Computed values

AlCuTe2 (space group R-3m); DFT-PBE; speed of sound (shear waves, polycrystal) 2.100 km s⁻¹; Debye temperature from elastic constants 245.3 K [lab value: AlCuTe2 (chalcopyrite, I-42d): Debye temperature = 303 K]
Al3AsP2 (space group P3m1); DFT (LDA); speed of sound (shear waves, polycrystal) 4.024 km s⁻¹; Debye temperature from elastic constants 484.7 K
MgPd (space group R-3m); DFT-PBEsol; speed of sound (shear waves, polycrystal) 2.123 km s⁻¹; Debye temperature from elastic constants 282.1 K
K2LiSb (space group Cmcm); DFT-PBE; speed of sound (shear waves, polycrystal) 1.871 km s⁻¹; Debye temperature from elastic constants 187.3 K
In3Pb (space group Cmmm); DFT-PBEsol; speed of sound (shear waves, polycrystal) 0.866 km s⁻¹; Debye temperature from elastic constants 97.94 K
ordered YSc0.5In0.5N2 (space group Pmmm); DFT-PBE; speed of sound (shear waves, polycrystal) 4.297 km s⁻¹; Debye temperature from elastic constants 592.8 K
NaCl-type MgSe; DFT-r2SCAN; speed of sound (shear waves, polycrystal) 3.345 km s⁻¹; Debye temperature from elastic constants 403.2 K
Ge (space group Ia-3); PET-OMat-S (machine-learned potential); speed of sound (shear waves, polycrystal) 2.463 km s⁻¹; Debye temperature from elastic constants 291.1 K [lab value: Ge (Fd-3m): Debye temperature = 374 K (compiled low-temperature limit); Ge (cubic, Fd-3m): transverse speed of sound = 3.207 km/s (0 K)]